Within MS1, Pt2Te3Se (space group Pmc21) is found to have a density of states within about 0.4 eV of the Fermi energy of 0.372 states/eV per atom.
calcium vanadium oxide (CaV2O5) (space group Cmcm, #63) was studied in Hartree-Fock, where its total magnetic moment per atom equals 0.25 μB/atom.
ScTaAu8 intermetallic (space group P4/m, #83) was studied in BLYP, where its ΔEf equals -0.25 eV/atom.
niobium manganese silicide (Nb2MnSi2) (space group P4/mbm, #127) was studied in PBEsol (remark: not the ground state), where its ΔEf equals -0.59 eV/atom.
The point defect Sb_Ga^0 (site 4 of 5) in Ga5P4Sb (space group Cm, #8) (30-atom cell, chemical potentials of the pure elements) was studied in LDA (remark: doubtful: it includes the strain energy of another functional's geometry), where its defect formation enthalpy ΔHf equals 2.43 eV.
Within HSE06, scandium palladium telluride (Sc2Pd8Te) (space group P4/mmm, #123) is found to have a density of states within about 0.4 eV of the Fermi energy of 0.210 states/eV per atom.
Within MS2, As3LaP3Y5 (space group Cm, #8) (remark: doubtful: it includes the strain energy of another functional's geometry) is found to have a ΔEf of -1.69 eV/atom.
Within LDA, the (110) surface of Sc2RuNi (space group P4/mmm) (11.2 Å film) is found to have a density of states within about 0.2 eV of the Fermi energy of 0.676 states/eV per atom.
zinc selenide (ZnSe) (space group Cmc2_1, #36) was studied in HSE06, where its cell volume per atom equals 23.2 Å3/atom. In experiments on ZnSe (F-43m), the volume is 22.76 Å³/atom (diffraction).
A (100)-oriented surface of Nb8Au intermetallic (space group I4/mmm, #139) (d_slab = 9.7 Å) was studied in r²SCAN+SOC, where its density of states within about 0.2 eV of the Fermi energy equals 1.204 states/eV per atom.
Within PBEsol, the (100) surface of PtGeTe (space group Pca21) (12.5 Å film) is found to have an E_vac − EF of 4.73 eV.
Within r2SCAN, the point defect Pd_Co in Ta2Co intermetallic (space group I4/mcm, #140) (sublattice concentration 1/8) is found to have a substitution energy E_sub of 0.26 eV.
Ge4Sn4Se3STe4 (space group Pm) was studied in PBEsol, where its ΔH_mix relative to GeSnSTe (R3m) and GeSnSeTe (R3m) equals 1.782 meV atom⁻¹.
A (100)-oriented surface of calcium magnesium antimonide (CaMgSb2) (space group Pmmn, #59) (d_slab = 6.5 Å) was studied in r2SCAN, where its E_vac − EF equals 4.35 eV.
Within HSE12, magnesium lead selenide (MgPb2Se3) (space group P-3m1, #164) is found to have a theoretical direct band gap of 1.132 eV.
A (001)-oriented surface of orthorhombic GeNi (d_slab = 8.6 Å) was studied in r2SCAN, where its E_vac − EF equals 4.61 eV.
Within HSE06, a (100)-oriented surface of thorium chromium sulfide (ThCrS3) (space group Pnma, #62) (d_slab = 14.2 Å) (remark: not the ground state; doubtful) is found to have an ionisation energy of 4.58 eV.
Within SevenNet-0 (machine-learned potential), Cu8P (space group I4/mmm) is found to have a lowest Γ-point phonon frequency excluding acoustic modes (imaginary reported as negative) of 89.76 1/cm.
Within r2SCAN, a two-dimensional crystal of vanadium chloride (VCl3) (space group R-3, #148) (number of layers: 2) is found to have an electron affinity (EA) of 5.98 eV.
Within PBEsol, Ti substituting for Hf in HfMoFe4 (space group F-43m) (1 in 4) is found to have a substitution energy E_sub of -0.10 eV.
Within HSE06, a sheet of FePb2C6N6 (space group P-3) (1 layer) is found to have a theoretical band-gap energy of 4.72 eV.
A (110)-oriented surface of Pt5Cu intermetallic (space group P4/mmm, #123) (d_slab = 7.8 Å) was studied in r²SCAN+SOC (remark: doubtful), where its density of states within about 0.2 eV of the Fermi energy equals 1.229 states/eV per atom.
Within r2SCAN, Al2Ga2Se5Te (space group P1, #1) (remark: doubtful) is found to have a hole conductivity effective mass (directional harmonic mean) of 0.500 m_0.
BaMnP2S8 (space group P-3, #147) was studied in PBEsol, where its lowest Γ-point phonon frequency excluding acoustic modes (imaginary reported as negative) equals 63.35 1/cm.